DFT results

Mo<sub>2</sub>TiS<sub>3</sub>Se<sub>3</sub>, two-dimensional (2D) nanosheet by GGA-PBE -> average distance from each atom to its closest neighbor 2.459 Å, thickness d from the bottommost to the topmost atom 3.198 Å, a-axis length 5.725 Å, mean Mo-site bond distance (CN = 6) 2.498 Å
Ti5Mo2C3N4 (Cm), +3% biaxial strain in the (001) plane by GGA-PBEsol -> a-axis length 13.50 Å, cell length b 3.093 Å, c-axis length 7.295 Å, mass density 6.182 g cm⁻³, average distance from each atom to its closest neighbor 2.103 Å, shortest Ti–neighbor distance in the first coordination shell 2.085 Å
TaNbN<sub>2</sub> (No. 174), (0001)-plane biaxial strain: -1.5% by GGA-PBEsol -> a-axis length 5.106 Å, c-axis length 5.831 Å, mass density 11.42 g cm⁻³, average distance from each atom to its closest neighbor 2.056 Å, shortest N–neighbor distance in the first coordination shell 2.013 Å, first-shell N bond distance (max.) 2.146 Å
RbVF<sub>6</sub> (No. 132) by PBE+U -> ΔH<sub>f</sub> -3.02 eV per atom
AgCuGa (No. 160) by GGA-PBE -> calculated energy gap 0.00 eV
MoSnS<sub>3</sub>Se (No. 156) by rVV10 -> mass density 4.928 g cm⁻³, average distance from each atom to its closest neighbor 2.552 Å, a-axis length 3.562 Å, c-axis length 11.95 Å, mean Mo-site bond distance (CN = 6) 2.554 Å
Co3Cu3Cd2N2 (P-4m2), +1.6% biaxial strain in the (001) plane by GGA-PBE -> a-axis length 3.960 Å, c-axis length 7.738 Å, mass density 8.487 g cm⁻³, average distance from each atom to its closest neighbor 2.108 Å, shortest Co–neighbor distance in the first coordination shell 1.880 Å, first-shell Co bond distance (max.) 1.980 Å
Cs<sub>2</sub>Pb<sub>2</sub>Br<sub>3</sub>I<sub>3</sub> (No. 47), under an applied pressure of 0.5 GPa by r²SCAN -> hole effective mass m<sub>h</sub>* harmonically averaged over directions 0.147 mₑ
AgCl (silver chloride) (No. 186) by PET-OMat-S (machine-learned potential) -> bulk modulus K 29 GPa; vs lab value: AgCl (Fm-3m): bulk modulus = 44.1 GPa (298 K, adiabatic)
Al<sub>4</sub>TeSe<sub>2</sub>S (No. 156) by SevenNet-l3i5+D3(BJ) (machine-learned potential) -> lowest optical phonon frequency at Γ (imaginary shown as negative) 19.32 1/cm
RuCu<sub>2</sub>Al<sub>6</sub> (No. 139), under an applied pressure of 4.5 GPa by r²SCAN -> a-axis length 4.012 Å, c-axis length 17.36 Å, mass density 4.636 g cm⁻³, average distance from each atom to its closest neighbor 2.465 Å, shortest Al–neighbor distance in the first coordination shell 2.443 Å, first-shell Al bond distance (max.) 2.494 Å
La2O3 (P-3m1), on the lattice of Gd2O3 by CHGNet 0.3.0 (machine-learned potential) -> bulk modulus K 193 GPa; vs lab value: La2O3 (P-3m1): bulk modulus = 102 GPa (powder, high-pressure X-ray diffraction)
Co<sub>5</sub>Pt<sub>3</sub>Pd<sub>2</sub> (No. 10), FM ordering by GGA-PBEsol -> magnetic moment per atom 1.09 μB/atom
Zr2CN (P4/mmm), -1.5% uniaxial strain along [001] by GGA-PBE (remark: without LO-TO splitting) -> highest Γ-point phonon frequency 540 1/cm
Be<sub>4</sub>Se<sub>3</sub>S (No. 215), (111)-plane biaxial strain: -2% by GFN1-xTB (tight binding) (remark: without LO-TO splitting) -> highest Γ-point phonon frequency 664 1/cm
WSSe (No. 160) by r²SCAN (remark: doubtful: it includes the strain energy of another functional's geometry) -> ΔH<sub>f</sub> -0.73 eV per atom
Ba2SrZr3O9 (P4/mmm) by HSE -> calculated energy gap 4.67 eV
In<sub>6</sub>GaTe<sub>6</sub>Se (No. 160), (0001)-plane biaxial strain: +2% by PET-MAD-S 1.6 (machine-learned potential) -> strain energy 4.184 meV atom⁻¹, average of the two in-plane principal stresses (tension taken as positive) 1.106 GPa
Mo<sub>4</sub>N<sub>3</sub> (No. 139) by GGA-PBE -> electronic DOS in a window of about ±0.2 eV centered on the Fermi energy 0.871 states/eV per atom
HfSi<sub>2</sub>N<sub>4</sub> (No. 11), lattice fixed to that of GeSi<sub>2</sub>N<sub>4</sub> by GGA-PBEsol -> calculated smallest direct gap 2.330 eV
insoluble anhydrite (calcium sulfate), (010)-plane biaxial strain: -1.5% by GGA-PBEsol -> V/N 12.3 Å3/atom; vs lab value: unstrained CaSO4 (Cmcm): volume = 12.73 Å³/atom (diffraction)
K<sub>2</sub>Te<sub>3</sub> (potassium tritelluride) (No. 62) by GGA-PBEsol (remark: doubtful: the k-points may have missed a band edge, or a crossing of bands) -> calculated energy gap 0.65 eV
ZrSi<sub>5</sub>N<sub>8</sub> (No. 216) by GGA-PBEsol -> ΔH<sub>f</sub> -1.10 eV per atom
LiMgPt<sub>4</sub> (No. 174), (0001)-plane biaxial strain: +1.2% by PW91 -> calculated energy gap 0.00 eV
CdSnO<sub>3</sub> (cadmium metastannate) (No. 62) by PBE0@PBE -> calculated smallest direct gap 3.196 eV; vs lab value: band gap = 3.0 eV (powder)
MoTiTe<sub>4</sub> (No. 164), lattice fixed to that of HfTiTe<sub>4</sub> by optB88-vdW -> electronic DOS in a window of about ±0.2 eV centered on the Fermi energy 0.611 states/eV per atom
Ga<sub>2</sub>AsSb (No. 25), lattice fixed to that of Al<sub>2</sub>AsSb by GGA-PBEsol (remark: doubtful) -> average Fermi velocity 9.685 10⁵ m/s
InBNP (No. 8) by GGA-PBEsol -> V/N 13.3 Å3/atom
YSc<sub>2</sub>In<sub>2</sub>N<sub>5</sub> (No. 44) by r2SCAN+rVV10+SOC -> calculated smallest direct gap 1.395 eV
Mo6TlTe8 (R-3) by PET-OMat-S (machine-learned potential) -> V/N 26.2 Å3/atom
CsKH<sub>6</sub>HfO<sub>6</sub> (No. 146) by r²SCAN -> V/N 11.7 Å3/atom
cesium thallium iodide CsTlI3 (Fm-3m) by GGA-PBE -> mass density 4.796 g cm⁻³, average distance from each atom to its closest neighbor 3.380 Å, a-axis length 12.58 Å, mean distance between the I site and its first-shell neighbors 3.103 Å